DFT results

When ZrGa2Ge [I4/mmm] is calculated with MS-PBEl, the ΔHf is -0.49 eV per atom.

We ran r2SCAN+D3(BJ) on KRbNa2Cd2Te4 [C222] and found that its ΔHf is -0.95 eV per atom.

When monoclinic Sc2InGaN4 [P2/m, no. 10] is calculated with HSE06 hybrid DFT, the ΔHf is -0.97 eV per atom.

We ran HSE06 hybrid DFT on rhombohedral NaNbS3 [R-3, no. 148] and found that its ΔHf is -1.09 eV per atom.

When tetragonal BaHfN2 [P4/nmm, no. 129] is calculated with DFT-LDA (remark: doubtful: it includes the strain energy of another functional's geometry), the ΔHf is -1.69 eV per atom.

When rhombohedral FrLuSe2 [R-3m, no. 166] is calculated with MS0, the ΔHf is -1.75 eV per atom.

When orthorhombic Zr2Ni2Sn [Cmmm, no. 65] is calculated with HSE06 hybrid DFT, the ΔHf is -0.58 eV per atom.

We ran vdW-DF3-opt2 on tetragonal Cs2CaI4 [I4/mmm, no. 139] and found that its ΔHf is -1.91 eV per atom.

We ran SevenNet-0 (machine-learned potential) on Ti2VSi2 [P4/mbm] and found that its ΔHf is -0.76 eV per atom.

We ran DFT (PBEsol) on orthorhombic LuHf2Ir3Co3In3 [Imm2, no. 44] (remark: not the ground state) and found that its ΔHf is -0.44 eV per atom.

When Cs2OsO2F4 [C2/m] is calculated with r2SCAN meta-GGA, the ΔHf is -2.26 eV per atom.

When tetragonal CaAgCdSi2 [I-4m2, no. 119] is calculated with DFT (PBEsol), the ΔHf is -0.30 eV per atom.

When rhombohedral MgHg4SSe4 [R3m, no. 160] is calculated with vdW-DF2, the ΔHf is -0.29 eV per atom.

We ran LAK on SrAg2Al3 [P6/mmm] and found that its ΔHf is -0.21 eV per atom.

When B19 VPt is calculated with MS-B86bl (remark: doubtful: it includes the strain energy of another functional's geometry), the ΔHf is -0.66 eV per atom.

When monoclinic CaCo3ZnAl [P2/m, no. 10] is calculated with r2SCAN+rVV10, the ΔHf is -0.12 eV per atom.

When monoclinic K2NaN9 [C2/m, no. 12] is calculated with PET-OMat-S (machine-learned potential), the ΔHf is -0.23 eV per atom.

We ran PET-OMat-S (machine-learned potential) on MgZn3SeTe3 [Pmm2] and found that its ΔHf is -0.64 eV per atom.

When ZrIn2 (I41/amd) is measured, the formation enthalpy is -114.6 kJ/mol (298 K, drop solution calorimetry in liquid aluminium). When orthorhombic ZrIn2 [Fddd, no. 70] is calculated with SCAN, the ΔHf is -0.23 eV per atom.

When tetragonal MgLaSn2 [P4/mmm, no. 123] is calculated with SCAN, the ΔHf is -0.63 eV per atom.

When monoclinic Sn5Pb3Si2 [Cm, no. 8] is calculated with HSE06 hybrid DFT (remark: doubtful: it includes the strain energy of another functional's geometry), the ΔHf is 0.20 eV per atom.

We ran DFT (PBEsol) on cubic Cs2AgRhCl6 [Fm-3m, no. 225] and found that its ΔHf is -1.24 eV per atom.

We ran vdW-DF3-opt2 on rhombohedral In3GaAlP5 [R3m, no. 160] and found that its ΔHf is -0.29 eV per atom.

We ran DFT (PBEsol) on orthorhombic LaYMo2N6 [Amm2, no. 38] and found that its ΔHf is -0.95 eV per atom.

We ran BEEF-vdW on trigonal potassium bismuth sulfide [P-3m1, no. 164] and found that its ΔHf is -0.86 eV per atom.

We ran MACE-MPA-0 (machine-learned potential) on tetragonal NbPtSi [P4/nmm, no. 129] and found that its ΔHf is -0.69 eV per atom.

When orthorhombic Ti2PtNiSi2 [Pmn21, no. 31] is calculated with WC (remark: doubtful: it includes the strain energy of another functional's geometry), the ΔHf is -0.98 eV per atom.

We ran DFT (PBEsol) on monoclinic LuWN3 [P21/m, no. 11] and found that its ΔHf is -1.05 eV per atom.

We ran HSE06 hybrid DFT on monoclinic ordered Si1.5Ge0.5C3 [Cm, no. 8] and found that its ΔHf is 0.74 eV per atom.

When orthorhombic KSiO2H [Cmcm, no. 63] is calculated with DFT (PBEsol), the ΔHf is -1.46 eV per atom.

When tetragonal NiBiIn4 [P4/mmm, no. 123] is calculated with PET-OMat-S (machine-learned potential), the ΔHf is -0.02 eV per atom.

We ran r2SCAN meta-GGA on tetragonal LuTiGa [P4/nmm, no. 129] and found that its ΔHf is -0.48 eV per atom.